{"compound": "zirconium titanium nitride ZrTiN", "space_group": "Cmmm", "system": "compare: mixture", "method": "BEEF-vdW", "formation energy in BEEF-vdW [eV per atom]": -1.190, "spread of the formation energy over BEEF-vdW's ensemble [eV per atom]": 0.148, "spread of the energy above the mixture of its competing phases [meV per atom]": 4, "share of the ensemble in which it lies below the mixture of its competing phases [%]": 0.0}
{"compound": "SrMg₂ Laves phase", "system": "compare: elements", "experiment": "formation enthalpy -0.0738 eV per atom", "method": "BEEF-vdW", "formation energy in BEEF-vdW [eV per atom]": -0.112, "spread of the formation energy over BEEF-vdW's ensemble [eV per atom]": 0.034}
{"compound": "Mg2Pt4Si", "space_group": "I4/mmm", "system": "compare: mixture", "method": "BEEF-vdW", "formation energy in BEEF-vdW [eV per atom]": -0.727, "spread of the formation energy over BEEF-vdW's ensemble [eV per atom]": 0.074, "spread of the energy above the mixture of its competing phases [meV per atom]": 10, "share of the ensemble in which it lies below the mixture of its competing phases [%]": 0.0}
{"compound": "Au8PbSi", "space_group": "P-42m", "system": "compare: mixture", "method": "BEEF-vdW", "remark": "relaxed again to a volume 8% larger than its try's", "formation energy in BEEF-vdW [eV per atom]": 0.132, "spread of the formation energy over BEEF-vdW's ensemble [eV per atom]": 0.049, "spread of the energy above the mixture of its competing phases [meV per atom]": 33, "share of the ensemble in which it lies below the mixture of its competing phases [%]": 0.0}
{"compound": "nickel beryllium silicide Ni₃Be₂Si₄", "space_group": "P3̄m1", "system": "compare: mixture", "method": "BEEF-vdW", "formation energy in BEEF-vdW [eV per atom]": -0.272, "spread of the formation energy over BEEF-vdW's ensemble [eV per atom]": 0.093, "spread of the energy above the mixture of its competing phases [meV per atom]": 50, "share of the ensemble in which it lies below the mixture of its competing phases [%]": 9}
{"compound": "Li₄ZnPF₃", "space_group": "Cmcm", "system": "compare: mixture", "method": "BEEF-vdW", "remark": "relaxed again to a b axis 13% longer than its try's", "formation energy in BEEF-vdW [eV per atom]": -2.165, "spread of the formation energy over BEEF-vdW's ensemble [eV per atom]": 0.172, "spread of the energy above the mixture of its competing phases [meV per atom]": 16, "share of the ensemble in which it lies below the mixture of its competing phases [%]": 0.0}
{"compound": "zirconium copper antimonide ZrCuSb", "space_group": "P6₃/mmc", "system": "compare: unasked", "method": "BEEF-vdW", "formation energy in BEEF-vdW [eV per atom]": -0.308, "spread of the formation energy over BEEF-vdW's ensemble [eV per atom]": 0.167}
{"compound": "B1 ScAs", "system": "compare: elements", "experiment": "formation enthalpy -65.2 kcal/mol (NaCl structure)", "method": "BEEF-vdW", "formation energy in BEEF-vdW [eV per atom]": -1.346, "spread of the formation energy over BEEF-vdW's ensemble [eV per atom]": 0.193}